DFT results

Formula, Symmetry, Case, Theory, Remark, Result, experiment
Be₂SeTe, P-4m2, -, LC-ωPBE, -, calculated maximum gap around the Fermi energy 6.891 eV; calculated occupied-unoccupied gap 6.891 eV, -
AgNO₃, P2₁2₁2, -, DD-r2SCANH, -, calculated maximum gap around the Fermi energy 5.221 eV; calculated occupied-unoccupied gap 5.221 eV, -
Hf₃Sr₂BaO₉, P4/mmm, "neutral hafnium vacancy (site 2 of 2), 30 atoms per supercell", B3LYP, -, calculated maximum gap around the Fermi energy 3.444 eV; calculated occupied-unoccupied gap 1.107 eV; M_tot per cell 4 μB; maximum local spin moment 0.636 μB, -
double perovskite TaAlSr₂O₆, -, "lutetium dopant on a tantalum site, substitution level 1/4", TASK, -, calculated maximum gap around the Fermi energy 4.506 eV; calculated occupied-unoccupied gap 0.000 eV, -
Pb2SeTe, Pm, "Bi substituting for Te (site 3 of 3), 1 in 6", optB88-vdW, -, calculated maximum gap around the Fermi energy 0.283 eV; calculated occupied-unoccupied gap 0.000 eV, "undoped PbSe0.5Te0.5 (alloy, Fm-3m): band gap 0.3 eV (300 K, optical gap)"
AlInPAs, I2₁2₁2₁, "neutral aluminum vacancy, 32 atoms per supercell", r2SCAN+D3(BJ)-ATM, -, calculated maximum gap around the Fermi energy 1.386 eV; calculated occupied-unoccupied gap 0.000 eV, -
MnCaCl₆, -, "neutral calcium vacancy in a sheet, 32 atoms per supercell", DFT-HSE06, doubtful, calculated maximum gap around the Fermi energy 1.190 eV, -
Ga₅In₂P₆As, P1, "tin dopant on an indium site (next to 2 As and 2 P), substitution level 1/4", r2SCAN+rVV10, -, calculated maximum gap around the Fermi energy 1.272 eV; calculated occupied-unoccupied gap 0.000 eV, -
VNbW2O10, P4mm, "neutral V-on-W antisite, 28-atom cell", DFT-HSE06, doubtful, calculated maximum gap around the Fermi energy 1.602 eV; calculated occupied-unoccupied gap 0.625 eV; M_tot per cell 1 μB; maximum local spin moment 0.971 μB, -